Computed values

Experiment gives unstrained Ag (Fm-3m) a volume of 17.05 Å³/atom (293 K, diffraction). Calculations on cubic elemental silver [Fm-3m, cubic] ((111) in-plane biaxial strain of -1.5%) with r2SCAN (remark: doubtful: the k-mesh, or the interpolation on it, may be too coarse) yield a cell volume per atom of 17.0 Å³/atom.
With vdW-DF3-opt2, we obtain for ScPt2Cu [P4/mmm] a cell volume per atom of 15.0 Å³/atom.
As measured, Sn (I41/amd) has a volume of 27.06 Å³/atom (298 K, diffraction). With WC, we obtain for body-centered cubic tin a cell volume per atom of 26.3 Å³/atom.
Experimentally, Pb4Ga4GeS12 (P-421c) has a volume of 23.43 Å³/atom (293 K, diffraction). Calculations on Pb4Ga4GeS12 [P-421c] with r2SCAN+rVV10 yield a cell volume per atom of 23.4 Å³/atom.
Calculations on rhombohedral Y6IrO12 [R-3, rhombohedral] (uniaxial [0001] strain of +1.5%) with MACE-MPA-0 (machine-learned potential) yield a cell volume per atom of 14.0 Å³/atom.
Calculations on Ti2NiAs [P21/m] with MACE-MPA-0 (machine-learned potential) yield a cell volume per atom of 14.8 Å³/atom.
With PBEsol, we obtain for RhRu7 [Fm-3m] a cell volume per atom of 13.4 Å³/atom.
In experiments on C10H12O8 (P-1), the volume is 9.75 Å³/atom (110 K, diffraction). With PET-OMAD-S+D3(BJ) (machine-learned potential), we obtain for C10H12O8 [P-1] a cell volume per atom of 9.5 Å³/atom.
With LDA, we obtain for cubic lithium hexahydridoplatinate(IV) [Fm-3m, cubic] (uniaxial [110] strain of -1%) a cell volume per atom of 7.7 Å³/atom.
With r2SCAN, we obtain for Au4Ag [I4/m] a cell volume per atom of 17.5 Å³/atom.
Calculations on Ruddlesden-Popper Ba4Zr3S10 [I4/mmm, tetragonal] (uniaxial [110] strain of +3%) with PBE0 yield a cell volume per atom of 26.6 Å³/atom.
With PET-MAD-S 1.6 (machine-learned potential), we obtain for Cs3RhF6 [C2/m] a cell volume per atom of 21.3 Å³/atom.
Calculations on orthorhombic W2IrAg [Pmm2, orthorhombic] (under 4 GPa pressure) with r2SCAN yield a cell volume per atom of 15.2 Å³/atom.
In experiments on unstrained C10H6Se2 (P-1), the volume is 12.25 Å³/atom (298 K, diffraction). Calculations on triclinic C10H6Se2 [P-1, triclinic] ((001) in-plane biaxial strain of +1%) with r2SCAN+D3(BJ) yield a cell volume per atom of 11.9 Å³/atom.
Measurements on unstrained CuZn (Pm-3m) find a volume of 12.77 Å³/atom (diffraction). Calculations on β-brass (CuZn) [Pm-3m, cubic] ((111) in-plane biaxial strain of +1.5%) with LDA yield a cell volume per atom of 12.0 Å³/atom.
Calculations on NaBaTiBiO6 [F-43m] (-0.5% biaxial strain in the (001) plane) with PBEsol yield a cell volume per atom of 13.1 Å³/atom.
Calculations on monoclinic Ti2V6SiGe3 [C2, monoclinic] with PBEsol yield a cell volume per atom of 14.1 Å³/atom.
With vdW-DF, we obtain for hexagonal SrNiO3 [P63/mmc] (at 3 GPa) a cell volume per atom of 12.4 Å³/atom.
With PBEsol, we obtain for rhombohedral Al3Se2 [R-3m, rhombohedral] a cell volume per atom of 19.5 Å³/atom.
Calculations on hexagonal Cs2AgAuS2 [P-6m2, hexagonal] with PET-MAD-S 1.6 (machine-learned potential) yield a cell volume per atom of 29.2 Å³/atom.
Calculations on Cd2Mg6S5Te3 [P3m1] (+1% biaxial strain in the (0001) plane) with SevenNet-0 (machine-learned potential) yield a cell volume per atom of 28.0 Å³/atom.
With LDA, we obtain for orthorhombic In5N2Sb3 [Imm2, orthorhombic] a cell volume per atom of 25.0 Å³/atom.
Calculations on hexagonal Ca3Ta2O3S4 [P6_3, hexagonal] with HSE06 yield a cell volume per atom of 18.7 Å³/atom.
Experimentally, Sr2RuO4 (I4/mmm) at ambient pressure has a volume of 13.56 Å³/atom (diffraction). With CHGNet 0.3.0 (machine-learned potential), we obtain for layered perovskite distrontium ruthenate (under 15 GPa pressure) a cell volume per atom of 12.8 Å³/atom.